DFT results

With r2SCAN meta-GGA, we obtain for SrAg5 (space group F-43m, cubic) (at 1.5 GPa) (remark: without LO-TO splitting) a highest zone-center phonon frequency of 224 cm-1.

Calculations on InB3N4 (space group P-4m2, tetragonal) with DFT (PBEsol) yield a shear modulus (Hill average) of 189.2 GPa, a Young's modulus (Hill average) of 466.8 GPa, an elastic constant C11 of 624.0 GPa, an elastic constant C12 of 65.29 GPa and an elastic constant C13 of 163.9 GPa.

Calculations on Cd8SSe7 (space group P3m1, trigonal) with r2SCAN meta-GGA yield a lattice constant a of 4.318 Å, a lattice constant c of 28.16 Å, a density of 5.421 g/cm³ and a mean distance to the nearest neighbour of 2.633 Å.

With HSE06 hybrid DFT, we obtain for CaLiAs (space group I4/mmm) an elastic constant C44 of 12.00 GPa, a Poisson's ratio (Hill average) of 0.262, a longitudinal speed of sound in a polycrystal of 5.007 km/s, a transverse speed of sound in a polycrystal of 2.846 km/s and an elastic Debye temperature of 336.6 K.

Calculations on BaScAuTe3 (space group P21/m, monoclinic) with B1WC yield a calculated smallest direct gap of 0.984 eV.

With r2SCAN meta-GGA, we obtain for Pb3CdSe2Te2 (space group R3m, rhombohedral) (in the Hg3CdSe2Te2 lattice) (remark: without LO-TO splitting) a highest zone-center phonon frequency of 174 cm-1.

Calculations on Ca3RhC4 (space group C2/m, monoclinic) with DFT (PBEsol) (remark: without LO-TO splitting) yield a highest zone-center phonon frequency of 1683 cm-1.

Calculations on Pb2Zn3S2Se3 (space group R3m, rhombohedral) with r2SCAN+rVV10 yield a hole mass (harmonic mean over directions) of 0.547 m_e.

With r2SCAN meta-GGA, we obtain for BaPdAlSi2 (space group I4mm, tetragonal) (remark: without LO-TO splitting) a highest zone-center phonon frequency of 302 cm-1.

With DD-r2SCANH, we obtain for Al2BP3 (space group Imm2) (+2.25% biaxial strain in the (001) plane, other dimensions held) a calculated band gap of 1.70 eV.

Calculations on SrCaMo2O8 (space group I-4, tetragonal) with DFT-LDA (remark: doubtful) yield a mean electron effective mass of 2.80 m_e.

With AFQMC, we obtain for NaLiCdO2 (space group P3m1, trigonal) a cohesive energy of 3.404 eV/atom.

Calculations on Fe8Co2AlSn (space group I4/mmm) with r2SCAN meta-GGA yield a density of 7.885 g/cm³, a mean distance to the nearest neighbour of 2.499 Å, a lattice constant a of 4.214 Å, a lattice constant c of 16.85 Å and a mean distance from the Al site to its 14 nearest neighbours of 2.752 Å.

With HSE06 hybrid DFT, we obtain for MoGaO4 (space group I41md, tetragonal) a formation energy of -1.86 eV/atom.

Calculations on CsRbTe (space group F-43m) with r2SCAN meta-GGA (remark: doubtful) yield a hole mass (harmonic mean over directions) of 2.245 m_e.

With rVV10, we obtain for CH2N4 (space group P1, triclinic) (at 6 GPa) (remark: without LO-TO splitting) a highest zone-center phonon frequency of 3294 cm-1.

With r2SCAN meta-GGA, we obtain for NaRb2TeF (space group P4/mmm, tetragonal) a mean electron effective mass of 0.30 m_e.

With r2SCAN meta-GGA, we obtain for HgGa2S2Se2 (space group C2, monoclinic) (+4.5% shear deformation between [100] and [010]) (remark: without LO-TO splitting) a highest zone-center phonon frequency of 348 cm-1.

Calculations on SrCd4 (space group I4/mmm, tetragonal) with r2SCAN meta-GGA yield a density of 6.689 g/cm³, a mean distance to the nearest neighbour of 2.983 Å, a lattice constant a of 4.586 Å, a lattice constant c of 12.68 Å and a mean distance from the Cd site to its first shell of neighbours of 2.888 Å.

Calculations on In5P2As3 (space group Cm) (at 3 GPa) with PET-OMAD-S (machine-learned potential) (remark: without LO-TO splitting) yield a highest zone-center phonon frequency of 335 cm-1.

Calculations on CaAcGaO4 (space group I4mm, tetragonal) with DFT (PBEsol) (remark: without LO-TO splitting) yield a highest zone-center phonon frequency of 657 cm-1.

Calculations on CaCuPN (space group P4/nmm, tetragonal) with MACE-MPA-0 (machine-learned potential) yield a shear modulus (Hill average) of 51.32 GPa, a Young's modulus (Hill average) of 130.8 GPa, an elastic constant C11 of 153.8 GPa, an elastic constant C12 of 40.41 GPa, an elastic constant C13 of 77.56 GPa and an elastic constant C33 of 193.1 GPa.

Calculations on CaB2Te4 (space group Cccm) with DFT-LDA yield a volume of 25.2 Å³/atom.

Calculations on wurtzite CdSe ((10-10) plane strained biaxially by -0.5%) with r2SCAN meta-GGA yield a volume of 28.7 Å³/atom. In the lab, unstrained CdSe (P63mc) shows a volume of 28.05 Å³/atom (diffraction).

With DFT-LDA, we obtain for Hg2SbPO4I2 (space group Pm, monoclinic) a mean electron effective mass of 0.81 m_e.

With HLE16, we obtain for zinc-blende ZnSe (space group F-43m) (at 1 GPa) a calculated band gap of 2.69 eV. Experimentally, ZnSe (F-43m) at ambient pressure has a band gap of 2.58 eV (298 K, direct).

Calculations on Mg2SSe (space group I-42d) with DFT-LDA yield a volume of 23.5 Å³/atom.

With HSE06 hybrid DFT, we obtain for ScAl5N6 (space group P31m, trigonal) (remark: doubtful: it includes the strain energy of another functional's geometry) a formation energy of -1.58 eV/atom.

Calculations on WMnFeAl (space group F-43m, cubic) with DFT (PBEsol) (remark: without LO-TO splitting) yield a highest zone-center phonon frequency of 359 cm-1.

Calculations on Na2NiO2 (space group P-3m1, trigonal) with r2SCAN meta-GGA yield a lowest optical phonon at the zone centre (negative if imaginary) of 42.05 cm⁻¹.

With r2SCAN meta-GGA, we obtain for In2TiO5 (space group Cmcm, orthorhombic) a hole mass (harmonic mean over directions) of 1.478 m_e.

With PET-OMat-S (machine-learned potential), we obtain for Sc3Ga2Al2N7 (space group R-3m) a lowest optical phonon at the zone centre (negative if imaginary) of 79.12 cm⁻¹.